Computed values

1. zinc blende Zn0.67Mg0.33O doped with In on 8.33% of cation sites, charge-compensated by cation vacancies on 4.17% of cation sites, relaxed lattice parameters and positions (zero stress), one Zn26Mg16In4O48 SQS, no configurational averaging: LDA (remark: not checked against measurements) lattice constant a 4.539 Å
2. polar orthorhombic (Pca21) HfO2 with Ca on 6.25% of the cation sites and W on 6.25% of the cation sites, stress-free, one quasi-random Hf28Ca2W2O64 cell: r2SCAN (remark: not checked against measurements) lattice constant a 5.253 Å, lattice constant b 5.041 Å, lattice constant c 5.072 Å
3. layered hexagonal (held flat) AlN with Li on 8.33% of the cation sites and Si on 16.7% of the cation sites, stress-free, one quasi-random Al36Si8Li4N48 cell: r2SCAN+rVV10 (remark: not checked against measurements) lattice constant a 3.275 Å, lattice constant c 4.088 Å
4. Mg/Mo co-doped rocksalt GaN with 12.5% Mg and 4.17% Mo on the cation sites, relaxed lattice parameters and positions (zero stress), one Ga40Mg6Mo2N48 SQS, no configurational averaging: r2SCAN+rVV10 (remark: not checked against measurements) lattice constant a 4.240 Å
5. Ca-substituted ZnO in the rocksalt structure (Ca cation-site fraction 41.7%), relaxed lattice parameters and positions (zero stress), one Zn28Ca20O48 SQS, no configurational averaging: r2SCAN+rVV10 (remark: not checked against measurements) lattice constant a 4.499 Å
6. polar o-HfO2 with 6.25% of the cations replaced by La and 1.56% of the O sites left vacant as compensation, (001)-oriented film at 0% biaxial strain, single Hf30La2O63 special quasirandom structure: r2SCAN (remark: not checked against measurements) lattice constant a 5.281 Å, lattice constant b 5.057 Å, lattice constant c 5.107 Å
7. zinc blende Zn0.67Mg0.33O with Zr on 4.17% of the cation sites and compensating vacancies on 4.17% of the cation sites, stress-free, one quasi-random Zn28Mg16Zr2O48 cell: r2SCAN (remark: not checked against measurements) lattice constant a 4.556 Å
8. polar o-Hf0.75Zr0.25O2 with 6.25% of the cations replaced by Mg and 3.12% of the O sites left vacant as compensation, relaxed lattice parameters and positions (zero stress), one Hf23Zr7Mg2O62 SQS, no configurational averaging: HSE06 (remark: not checked against measurements) lattice constant a 5.223 Å, lattice constant b 5.044 Å, lattice constant c 5.080 Å
9. polar o-Hf0.75Zr0.25O2 with 6.25% of the cations replaced by Al and 1.56% of the O sites left vacant as compensation, relaxed lattice parameters and positions (zero stress), one Hf23Zr7Al2O63 SQS, no configurational averaging: HSE06 (remark: not checked against measurements) lattice constant a 5.249 Å, lattice constant b 5.018 Å, lattice constant c 5.053 Å
10. (Dy, H) co-doped anatase TiO2 (1 Dy_Ti + 1 H_i in 16 f.u.), lowest-energy configuration found, zero stress, space group Pm, axes of the ideal anatase cell with a ≤ b: r2SCAN+rVV10 (remark: not checked against measurements) lattice constant a 3.795 Å, lattice constant b 3.799 Å, lattice constant c 9.723 Å, volume per formula unit 35.04 Å³, largest deviation of a cell angle from 90° 0.4 degrees
11. rock-salt CaO with 2 Mg for Ca in 16 formula units, one quasi-random cell, stress-free, space group Fmmm, pseudocubic axes a ≤ b ≤ c: r2SCAN+rVV10 (remark: not checked against measurements) lattice constant a 4.714 Å, lattice constant b 4.715 Å, lattice constant c 4.715 Å, volume per formula unit 26.21 Å³, largest deviation of a cell angle from 90° 0.1 degrees
12. zincblende BeO with 25% Zn cation substitution, relaxed lattice parameters and positions (zero stress), one Be36Zn12O48 SQS, no configurational averaging: LDA (remark: not checked against measurements) lattice constant a 3.945 Å
13. Zn/Hf co-doped rocksalt Al0.75Sc0.25N with 4.17% Zn and 4.17% Hf on the cation sites, relaxed lattice parameters and positions (zero stress), one Al32Sc12Hf2Zn2N48 SQS, no configurational averaging: PBEsol (remark: not checked against measurements) lattice constant a 4.208 Å
14. orthorhombic Ir3Li in Imm2: RPBE lattice constant a 2.7066 Å, lattice constant b 8.8082 Å, lattice constant c 4.7284 Å; vs expt.: a = 2.673, b = 8.695, c = 4.67 Å (diffraction, on the paper's own axes)
15. Ca-substituted ZnO in the rocksalt structure (Ca cation-site fraction 16.7%), relaxed lattice parameters and positions (zero stress), one Zn40Ca8O48 SQS, no configurational averaging: LDA (remark: not checked against measurements) lattice constant a 4.298 Å
16. Na/Ga co-doped rocksalt ZnO with 16.7% Na and 16.7% Ga on the cation sites, relaxed lattice parameters and positions (zero stress), one Zn32Na8Ga8O48 SQS, no configurational averaging: LDA (remark: not checked against measurements) lattice constant a 4.235 Å